{"compound": "hexagonal RbCsIn2Se4", "space_group": "P-6m2, #187", "system": "same cell size and shape as RbCsSc2Se4", "method": "DD-PBE0", "computed bandgap energy [eV]": 2.3}
{"compound": "BaMgPF", "space_group": "P4/nmm", "observed": "a = 4.31, c = 9.503 Å (LaOAgS-type (1111) tetragonal, 293 K, powder XRD)", "method": "r2SCAN", "a-axis lattice constant [Å]": 4.313, "c-axis length [Å]": 9.508, "crystallographic density Dx [g/cm³]": 3.973, "mean nearest-neighbor separation [Å]": 2.617}
{"compound": "La2CuSi", "space_group": "Amm2", "method": "N12", "average volume per atom [Å³ per atom]": 24}
{"compound": "TiSSe", "space_group": "P-3m1", "method": "rVV10", "D(E) averaged from about 0.2 eV below to about 0.2 eV above EF [states/eV per atom]": 0.258}
{"compound": "cubic Ba2ZrSnO6", "space_group": "Fm-3m, #225", "system": "at a pressure of 4.5 GPa", "method": "rigid-ion Morse (force field)", "average volume per atom [Å³ per atom]": 14}
{"compound": "tetragonal RbNa2TeF", "space_group": "P4/mmm, #123", "method": "PBEsol", "electron effective mass m* [mₑ]": 0.23}
{"compound": "orthorhombic Ta2Au", "space_group": "Fmmm, #69", "method": "PET-OMat-S (machine-learned potential)", "lowest ω_opt(Γ) (< 0 if imaginary) [cm^-1]": 56.06}
{"compound": "RbLiSnCl6", "space_group": "P312", "system": "at 4 GPa", "method": "mTASK", "computed lowest direct band-gap energy E_dir [eV]": 4.632}
{"compound": "K2SnBr4", "space_group": "C2/m", "method": "G0W0+BSE", "ground-state direct-exciton binding energy [eV]": 0.623, "lowest optically allowed excitonic transition energy [eV]": 3.348, "refractive index at λ = 589 nm from the Bethe–Salpeter equation": 2.055}
{"compound": "monoclinic SnSi5", "space_group": "P2/m, #10", "system": "same cell size and shape as GeSi5", "method": "PBEsol", "computed bandgap energy [eV]": 0.0}
{"compound": "orthorhombic NbRu3Al2", "space_group": "Cmmm, #65", "method": "r2SCAN", "e-ph coupling constant": 0.166, "electron mean free path λ (300 K) [nm]": 19.86}
{"compound": "tetragonal ErLuV2O8", "space_group": "I-4, #82", "method": "PET-OMat-S (machine-learned potential)", "bulk modulus B0 [GPa]": 149}
{"compound": "orthorhombic Ta2ZnAl", "space_group": "Amm2, #38", "system": "+3% (001) biaxial strain", "method": "HSE06", "computed bandgap energy [eV]": 0.0}
{"compound": "cubic Hf2RuZn", "space_group": "Fm-3m, #225", "method": "r2SCAN", "lowest ω_opt(Γ) (< 0 if imaginary) [cm^-1]": 102.8}
{"compound": "wurtzite BeS", "space_group": "P63mc", "method": "PBEsol", "remark": "without LO-TO splitting", "highest Γ-point phonon frequency [cm^-1]": 610}
{"compound": "monoclinic ordered Ta0.25Nb0.75B", "space_group": "Cm, #8", "method": "PET-OMat-S (machine-learned potential)", "lowest ω_opt(Γ) (< 0 if imaginary) [cm^-1]": 172.4}